BiPdSbO6 (#149), absolute temperature 600 K
functional: r²SCAN
single-grain lattice thermal conductivity κl (a axis, 100 nm grain): 3.2 W m⁻¹ K⁻¹
lattice thermal conductivity κL of an individual 100 nm crystallite along the b axis: 3.2 W m⁻¹ K⁻¹
lattice thermal conductivity along the c axis within a single 100 nm grain: 2.5 W m⁻¹ K⁻¹

Cd4SeS3 (#160)
functional: r²SCAN and r²SCAN+rVV10
ordinary refractive index: 2.403
n (E ∥ c): 2.394
experimental value: CdSe0.25S0.75 (alloy, P63mc): refractive index = 2.32 (film, transmission)